Computed values

1. BiHf7Zr8O32 (Cmm2): r2SCAN meta-GGA atomic volume 11.4 Å³/atom
2. chalcopyrite silver aluminum sulfide: HSE06 hybrid DFT atomic volume 21.4 Å³/atom; vs measured: volume 20.80 Å³/atom (diffraction)
3. KTi5O4Te2 (P4/mmm): r2SCAN meta-GGA atomic volume 17.2 Å³/atom
4. Rb2SnBr4 (Cmmm): r2SCAN+rVV10 atomic volume 43.3 Å³/atom
5. MgGe3Se6 (R3): r2SCAN+rVV10 atomic volume 23.8 Å³/atom
6. WRe4C3 (P6_3/mmc): r2SCAN meta-GGA atomic volume 11.3 Å³/atom
7. InAl2Sb3 (Cmc2_1): r2SCAN+rVV10 atomic volume 30.8 Å³/atom
8. CaCdP2S6 (C2): r2SCAN+rVV10 atomic volume 23.0 Å³/atom
9. Ga10SbP9 (Cm): r2SCAN+rVV10 atomic volume 20.8 Å³/atom
10. antimony telluride (C2/m): r2SCAN+D4 atomic volume 33.6 Å³/atom; vs measured: Sb2Te3 (R-3m): volume 31.97 Å³/atom (302 K, diffraction)
11. 2H-copper scandium oxide: HSE06 hybrid DFT atomic volume 12.8 Å³/atom; vs measured: volume 12.74 Å³/atom (290 K, diffraction)
12. SbTe2 (P3m1): r2SCAN+D4 atomic volume 33.2 Å³/atom